barium strontium zirconium oxide BaSrZr2O6 (P4/mmm), +6.75% shear strain between [100] and [001]; PBE0@PBE; calculated minimum direct band gap 5.752 eV
AlN (F-43m), +1.6% biaxial strain in the (110) plane; r²SCAN; calculated minimum direct band gap 4.375 eV [expt.: AlN (F-43m): smallest direct gap 5.93 eV (film, spectroscopic ellipsometry)]
calcium tin oxide CaSnO2 (P4mm); HSE06@PBE; calculated minimum direct band gap 2.446 eV
indium gallium sulfide InGaS3 (R32); r²SCAN+D3(BJ)-ATM; calculated minimum direct band gap 1.199 eV [expt.: InGaS3 (P61): band gap 2.73 eV (imaging spectroscopic ellipsometry)]
InGa2As3 (Imm2); HSEsol; calculated minimum direct band gap 0.832 eV
CK4O6Zr (Imm2); B3LYP; calculated minimum direct band gap 5.268 eV
hexagonal lanthanum bromide; GGA-PBE; calculated minimum direct band gap 3.192 eV [expt.: band gap 5.3 eV]
YLuSi2O7 (C2), +2.25% uniaxial strain along [010]; GGA-PBE; calculated minimum direct band gap 4.675 eV
barium cadmium phosphide BaCd2P2 (P-3m1), -0.5% biaxial strain in the (11-20) plane; PBE0; calculated minimum direct band gap 1.926 eV [expt.: unstrained BaCd2P2 (P-3m1): band gap 1.51 eV (extrapolated with Varshni's formula, for 0 K, by photoluminescence)]
rutile magnesium fluoride (P42/mnm), +0.5% biaxial strain in the (001) plane; GW (G0W0 from PBE); calculated minimum direct band gap 11.34 eV [expt.: unstrained MgF2 (P42/mnm): band gap 12.2 eV]
ordered Sn0.25Si0.25Ge0.5 (I-42d), -3% biaxial strain in the (001) plane; HSE06@PBE; calculated minimum direct band gap 1.150 eV
geikielite (magnesium titanate); HSE; calculated minimum direct band gap 5.327 eV [expt.: band gap 3.7 eV (298 K)]